| compound | space group | system | experiment | method | formation energy from the elements [eV/atom] |
|---|---|---|---|---|---|
| delta-dinickel silicide | - | - | formation enthalpy -33.6 kcal/mol (δ, orthorhombic) | revTPSS | -0.6 |
| antimony pentoxide | C2/c, #15 | - | formation enthalpy -230 kcal/mol (291 K) | PET-MAD (a learned potential that was trained on r²SCAN), at its own relaxed structure and not DFT's | -1.4 |
| D022 vanadium trialuminide | - | - | formation enthalpy -111 kJ/mol (at 298 K, by calorimetry) | PET-OMat (a learned potential that was trained on PBE), at its own relaxed structure and not DFT's | -0.3 |
| NbCuCs2Se4 | Fddd, #70 | - | - | MS2 | -1.0 |
| Na6Si3OS8 | P21/c, #14 | - | - | HSEsol | -1.3 |
| iron(II) oxide | Fm-3m, #225 | - | formation enthalpy -272 kJ/mol (powder, tabulated thermochemical value) | PET-OMATPES (a learned potential that was trained on r²SCAN), at its own relaxed structure and not DFT's | -1.2 |
| Mn2ZnAs2 | P-3m1 | - | - | r²SCAN+rVV10 | -0.3 |
| AuCl3 | P21/c | - | formation enthalpy -28.1 kcal/mol (298 K) | vdW-DF3-opt2 | -0.4 |
| Ti4AlN3 | P63/mmc, #194 | - | - | BEEF-vdW | -1.4 |
| B20 PtAl | P213 | - | formation enthalpy -47.95 kcal/mol (298 K) | r²SCANh | -1.2 |
| CsCl-type IrLu | - | using the r²SCAN-relaxed structure | formation enthalpy -171 kJ/mol (298 K, high temperature calorimetry) | RPA | -0.9 |
| alpha-calcium tetraborate | - | - | formation enthalpy -2.9023 eV/atom (single crystal, 298 K) | PET-MAD (a learned potential that was trained on r²SCAN), at its own relaxed structure and not DFT's | -2.8 |
| chalcopyrite silver aluminum telluride | - | - | - | HSE06, corrected for spin-orbit coupling | -0.5 |
| frohbergite (iron ditelluride) | - | - | formation enthalpy -17.3 kcal/mol (ε, 298 K) | HSE06, corrected for spin-orbit coupling | 0.0 |
| ZnB12O24H10 | P21/c, #14 | - | - | MS2 | -2.0 |
| thallium gallium telluride | I4/mcm, #140 | - | - | AM05 | -0.3 |
| AsI3 | R-3 | - | formation enthalpy -58.2 kJ/mol (D0_5, trigonal, 298 K) | r²SCAN+D4 | -0.2 |
| pyrite-type manganese ditelluride | - | - | formation enthalpy -0.434 eV/atom (298 K) | AM05 | -0.1 |
| RbYTe2O6 | Pnma, #62 | - | - | DFT-PBE | -1.9 |
| rock-salt lanthanum phosphide | - | - | formation enthalpy -72.2 kcal/mol (NaCl type) | LAK | -1.8 |
| nitinol austenite | - | - | formation enthalpy -67.7 kJ/mol (B2, 298.15 K, calorimetry) | AM05 | -0.4 |
| gurimite (barium orthovanadate) | - | - | - | DFT (r2SCAN) | -3.1 |
| indium hydroxide | R-3, #148 | - | In(OH)3 (Im-3): formation enthalpy -895 kJ/mol (298 K) | DFT (r2SCAN) | -1.4 |
| rock-salt SrS | Fm-3m | - | formation enthalpy -473 kJ/mol (298 K) | hybrid DFT (HSE06) | -2.3 |